First-principles data

CoNiRuV [Pmmm, No. 47] | PET-OMat-S (machine-learned potential) (remark: without LO-TO splitting) | highest optical phonon frequency at Γ: 255 cm⁻¹
Te$_{4}$Ti$_{2}$Zn [C2/m, No. 12] | DFT-PBEsol (remark: without LO-TO splitting) | highest optical phonon frequency at Γ: 261 cm⁻¹
Ba$_{2}$La$_{2}$S$_{5}$ [Ima2, No. 46] | DFT-PBEsol | theoretical direct gap E$_{g}$,dir: 2.076 eV
MnPd$_{2}$Pt$_{9}$ [P4/mmm, No. 123], fixed MnCo$_{2}$Pt$_{9}$ cell | MACE-MPA-0 (machine-learned potential) | polycrystalline shear modulus in the Voigt-Reuss-Hill approximation: 83.46 GPa | Young's modulus E in the Hill approximation: 227.7 GPa | elastic tensor component C$_{11}$: 348.1 GPa | elastic tensor component C$_{12}$: 243.2 GPa | elastic tensor component C$_{13}$: 242.3 GPa | elastic tensor component C$_{33}$: 354.9 GPa
Ti5WCo4 [P4/mmm], at 4 GPa | MACE-MPA-0 (machine-learned potential) | atomic volume: 13 Å^3/atom
GeHfN$_{2}$O [Cc, No. 9], biaxially strained by -1.5% in the (001) plane | DFT-PBEsol | conduction-band effective mass: 0.61 m_0
Sc2Au2Zn3 [C2/m], -2.4% biaxial strain in the (100) plane | DFT (r2SCAN) | density of electronic states g(E) within roughly 0.2 eV on either side of the Fermi level: 0.502 states/eV per atom | strain energy per atom: 9.544 meV/atom | mean in-plane stress (negative in compression): -3.865 GPa
ordered BiSeI$_{0.5}$Cl$_{0.5}$ [P3m1, No. 156] | DD-RSH-CAM | theoretical direct gap E$_{g}$,dir: 1.723 eV
RhCo6Pt [P4/mmm] | DFT (r2SCAN) (remark: doubtful: it includes the strain energy of another functional's geometry) | ΔE$_{f}$: -0.1 eV atom⁻¹
GeLu [Cmcm, No. 63] | DFT (r2SCAN) | shear sound speed (polycrystalline): 2.448 km/s | Debye temperature (elastic): 292.9 K
CdCu$_{2}$HfSe$_{4}$ [I$\bar{4}$2m, No. 121], +0.5% [001] uniaxial strain | hybrid DFT (HSE06) | a: 5.869 Å | c lattice constant: 11.51 Å | theoretical density: 6.148 g cm⁻³ | mean nearest-neighbor separation: 2.497 Å | shortest bond length from Se to its first coordination sphere: 2.465 Å | maximum first-shell Se–neighbour separation r$_{max}$: 2.659 Å
C24H10F24N10Rh2 [P-1] | rVV10 | a: 9.254 Å | unit-cell parameter b: 9.311 Å | c lattice constant: 10.61 Å | theoretical density: 2.168 g cm⁻³ | mean nearest-neighbor separation: 1.309 Å; vs observed: a = 9.359, b = 9.434, c = 10.913 Å (100 K, X-ray diffraction, on the paper's own axes)
Ca2Al2Te5 [P-3m1], +1.6% biaxial strain in the (0001) plane | r2SCAN+D3(BJ) | atomic volume: 33 Å^3/atom
BCdCl$_{2}$O$_{3}$TlZn [R3, No. 146], pressurized to 0.5 GPa | DFT (LDA) | theoretical band-gap energy: 3.0 eV
ordered Ta$_{0.5}$Nb$_{0.5}$Co$_{2}$Mo [P$\bar{4}$m2, No. 115] | RPA@r2SCAN | ΔE$_{f}$: 0.2 eV atom⁻¹
Ag$_{3}$Au$_{4}$Co$_{2}$In [Amm2, No. 38] | DFT-PBEsol (remark: not the ground state) | net magnetization: 0.4 μB/atom
2H-YCuO2 [P63/mmc], -4.5% biaxial strain in the (0001) plane | PET-OMat-S (machine-learned potential) | atomic volume: 15 Å^3/atom
RbIn2TlSe4 [P-6m2] | hybrid DFT (HSE06) | theoretical density: 6.193 g cm⁻³ | mean nearest-neighbor separation: 2.930 Å | a: 4.068 Å | c lattice constant: 15.63 Å | average distance from the In site to its 6 nearest neighbors: 2.786 Å
Ni$_{7}$Sn [P$\bar{6}$m2, No. 187], fixed Ni$_{7}$Ge cell | DFT (r2SCAN) (remark: doubtful) | element-resolved orbital moment for the most magnetic element: 0.036 μ_B
Ga [R$\bar{3}$m, No. 166], biaxially strained by -1.5% in the (0001) plane | hybrid DFT (HSE06) | density of electronic states g(E) within roughly 0.4 eV on either side of the Fermi level: 0.146 states/eV per atom
Ge3AsO4F3 [P1] | DFT-PBEsol | theoretical direct gap E$_{g}$,dir: 3.579 eV
Fe9Al2Ga [C2/m], Immm order | SOGGA | net magnetization: 1.5 μB/atom
cubic NbO$_{6}$Pb$_{2}$Sc [Fm$\bar{3}$m, No. 225] | HSE06+BSE | BSE refractive index at 589 nm: 2.816
HfZrO4 [I41/a] | MACE-MPA-0+D3(BJ) (machine-learned potential) | relative total energy (I41/amd phase taken as zero): -24.67 meV/atom
Al$_{5}$Co$_{2}$Ir$_{2}$Ni [P$\bar{1}$, No. 2], ordered variant in C2/m | DFT (r2SCAN) | theoretical band-gap energy: 0.0 eV
GeHfNiSi [P4/nmm, No. 129] | DFT (r2SCAN) | ΔE$_{f}$: -0.6 eV atom⁻¹
OSr [P6$_{3}$/mmc, No. 194], +2% biaxial strain in (11$\bar{2}$0), no Poisson relaxation | hybrid DFT (HSE06) | theoretical direct gap E$_{g}$,dir: 4.314 eV | optical transition energy (median): 10.18 eV | strain energy per atom: 8.683 meV/atom | mean in-plane stress (negative in compression): 4.164 GPa; vs observed: unstrained OSr (NaCl structure, Fm-3m): smallest direct gap = 5.79 eV (2 K, at X)
Ca2Ni2Cu [Immm] | SevenNet-l3i5 (machine-learned potential) | atomic volume: 18 Å^3/atom
trigonal NbTa₃Co₇Cu [P3m1, No. 156] | DFT (r2SCAN) (remark: doubtful: it includes the strain energy of another functional's geometry) | ΔE$_{f}$: -0.1 eV atom⁻¹
ordered Ta$_{0.5}$Nb$_{1.5}$CoSi$_{2}$ [Cm, No. 8] | r2SCAN+rVV10 (remark: doubtful: it includes the strain energy of another functional's geometry) | ΔE$_{f}$: -0.7 eV atom⁻¹
Zn5STe4 [I-4] | SevenNet-0 (machine-learned potential) | bulk modulus K: 46 GPa
ordered Cd$_{0.6}$Zn$_{0.4}$S$_{0.4}$Te$_{0.6}$ [Imm2, No. 44] | r2SCAN+SOC (remark: doubtful: it includes the strain energy of another functional's geometry) | ΔE$_{f}$: -0.6 eV atom⁻¹